First-principles data

Calculations on WRh<sub>3</sub>Al<sub>4</sub> (Pmmm) with SevenNet-l3i5 (machine-learned potential) yield a bulk modulus B of 204 GPa. With optB86b-vdW, we obtain for Li<sub>3</sub>Cr<sub>2</sub>MoO<sub>6</sub> (C2/m) (remark: doubtful: it includes the strain energy of another functional's geometry) an energy of mixing ΔE<sub>mix</sub> (reference states: LiMoO<sub>2</sub> and LiCrO<sub>2</sub>, both in space group R-3m) of 44.33 meV atom⁻¹. With DFT-PBEsol, we obtain for TiMn<sub>2</sub>Si (Fm-3m) a D(E) averaged from about 0.2 eV below to about 0.2 eV above E<sub>F</sub> of 0.743 states/eV per atom, a Fermi-surface average of v<sub>F</sub> of 2.388 10⁵ m/s, a spin polarization near E<sub>F</sub> of -85.12 % and a maximum local spin moment of 1.103 μB. Calculations on LuCoH<sub>6</sub> (R-3m) with PBEsol+DMFT yield a computed energy gap of 0.99 eV. With r²SCAN+SOC, we obtain for Nb<sub>4</sub>Rh (I4/m) a formation enthalpy of -0.22 eV atom⁻¹. Calculations on CaGa<sub>2</sub>S<sub>2</sub>Se<sub>2</sub> (Cccm) with r²SCAN+rVV10 yield a harmonic mean of the directional hole effective masses of 0.670 m_e. Calculations on MnCoSi<sub>4</sub> (P4/mmm) (on the lattice of MnOsSi4) with TASK yield a D(E) averaged from about 0.2 eV below to about 0.2 eV above E<sub>F</sub> of 0.594 states/eV per atom. With DFT-r2SCAN, we obtain for Zr2NbC3 (I4/mmm) a bulk resistivity at room temperature of 24.5 μΩ cm. Calculations on Mn<sub>2</sub>OsSi (Pmmm) (+2.4% biaxial strain in the (100) plane) with PBEsol+SOC (remark: doubtful) yield a net magnetization of 0.50 Bohr magnetons per atom. With SCAN+rVV10, we obtain for Cr<sub>2</sub>FeAl (Pmmm) (+2.4% biaxial strain in the (001) plane, other dimensions held) (remark: doubtful) a D(E) averaged from about 0.2 eV below to about 0.2 eV above E<sub>F</sub> of 0.501 states/eV per atom, a Fermi-surface average of v<sub>F</sub> of 2.979 10⁵ m/s, a spin polarization near E<sub>F</sub> of -53.21 %, a maximum local spin moment of 2.975 μB, a strain energy of 17.90 meV atom⁻¹ and a mean in-plane stress (negative in compression) of 3.142 GPa. Calculations on SrSnWO<sub>6</sub> (P312) with DFT-PBEsol yield a bulk modulus B of 93 GPa. Calculations on MgAl2O4 spinel (Fd-3m) (+2% uniaxial strain along [110]) with HISS yield a computed energy gap of 8.19 eV. Calculations on rubidium hexafluorophosphate (RbPF<sub>6</sub>) (C2/m) with RPA@r²SCAN (remark: doubtful: it includes the strain energy of another functional's geometry) yield a formation enthalpy of -2.90 eV atom⁻¹. Calculations on Ti<sub>2</sub>Cd (Fmmm) with DFT-HSE06 yield a computed energy gap of 0.00 eV. With vdW-DF-cx, we obtain for Na<sub>4</sub>BaBi<sub>2</sub> (R-3m) a single-crystal elastic constant C44 of 11.68 GPa, a Hill-averaged Poisson ratio of 0.227, a longitudinal sound velocity v<sub>l</sub> (polycrystalline) of 2.920 km s⁻¹, a shear sound speed (polycrystalline) of 1.734 km s⁻¹ and a θ<sub>D</sub> from the mean sound velocity of 178.1 K. When unstrained Ag3Sb (Pmmn) is measured, the volume is 19.03 Å³/atom (diffraction). With DFT-PBEsol, we obtain for Ag3Sb (Pmmn) (+0.75% biaxial strain in the (010) plane) a cell volume per atom of 18.8 Å3/atom.